First-principles data

DFT (PBE) run on Sn3SiO8 [No. 65], +1% biaxial strain in the (100) plane finished: volume per atom = 11.5 Å3/atom
DFT (PBEsol) run on GaInAl2N4 [No. 123] finished: volume per atom = 9.9 Å3/atom
MACE-MPA-0 (machine-learned potential) run on MgCuO2 [No. 156], P3m1 order with 25% unlike pairs finished: volume per atom = 12.0 Å3/atom
SevenNet-l3i5 (machine-learned potential) run on CoMnV2O7 [C2] finished: volume per atom = 12.8 Å3/atom
DFT (PBE) run on HfZrGe2O8 [No. 119] finished: volume per atom = 12.1 Å3/atom
MACE-MPA-0 (machine-learned potential) run on Hf3Zr3C4 [No. 156] finished: volume per atom = 15.6 Å3/atom
revPBE run on RbAuC2N2 [No. 148], -1.6% biaxial strain in the (0001) plane finished: volume per atom = 28.7 Å3/atom; vs experimental value: unstrained RbAuC2N2 (C2/c): volume 22.07 Å³/atom (diffraction)
MACE-MPA-0 (machine-learned potential) run on Fe2GaAs [No. 4], +2% biaxial strain in the (001) plane finished: volume per atom = 13.2 Å3/atom
GFN1-xTB (tight binding) run on alpha-Ga2O3 [No. 167], +0.8% biaxial strain in the (0001) plane finished: volume per atom = 10.5 Å3/atom; vs experimental value: unstrained Ga2O3 (C2/m): volume 10.44 Å³/atom (273 K, diffraction)
PET-MAD-S 1.6 (machine-learned potential) run on GeSi2O6 [C222], -1% biaxial strain in the (001) plane finished: volume per atom = 14.4 Å3/atom
MACE-MPA-0 (machine-learned potential) run on Ba2ZrPbO6 [No. 225] finished: volume per atom = 15.9 Å3/atom
SevenNet-l3i5 (machine-learned potential) run on Ta [No. 229], +2.4% uniaxial strain along [110] finished: volume per atom = 18.4 Å3/atom; vs experimental value: unstrained Ta (Im-3m): volume 18.01 Å³/atom (diffraction)
DFT (r2SCAN) run on NiCO3 [R-3c], -1% uniaxial strain along [11-20] finished: volume per atom = 8.9 Å3/atom; vs experimental value: unstrained NiCO3 (R-3c): volume 8.98 Å³/atom (diffraction)
MACE-MPA-0 (machine-learned potential) run on Al2CO [No. 187] finished: volume per atom = 11.0 Å3/atom
DFT (PBEsol) run on SnGe2Se3 [No. 164], +2% biaxial strain in the (0001) plane finished: volume per atom = 23.5 Å3/atom
DFT (r2SCAN) run on β′-MoO3, +1% biaxial strain in the (001) plane (remark: doubtful: the cell may not be fully relaxed) finished: volume per atom = 13.8 Å3/atom; vs experimental value: unstrained MoO3 (P21/c): volume 13.18 Å³/atom (diffraction)
rigid-ion Morse (force field) run on ZrGe3O8 [C222], -2% biaxial strain in the (100) plane finished: volume per atom = 11.0 Å3/atom
DFT (PBE) run on Pd2Ni3Si3As6 [I-43m] finished: volume per atom = 17.7 Å3/atom
SCAN run on SnO [No. 12] finished: volume per atom = 17.8 Å3/atom; vs experimental value: SnO (P4/nmm): volume 17.46 Å³/atom (diffraction)
MACE-MPA-0 (machine-learned potential) run on Ag2InGaO4 [C2/m] finished: volume per atom = 14.0 Å3/atom
optB86b-vdW run on InBNP [No. 187] finished: volume per atom = 17.2 Å3/atom
PBE+D3(BJ) run on ZrPtS4 [P2/m], +1.6% biaxial strain in the (100) plane finished: volume per atom = 20.0 Å3/atom
rev-vdW-DF2 run on BiSc3Se2Te4 [No. 160] finished: volume per atom = 28.9 Å3/atom
DFT (r2SCAN) run on TiZrN2 [No. 123], at 8 GPa finished: volume per atom = 10.7 Å3/atom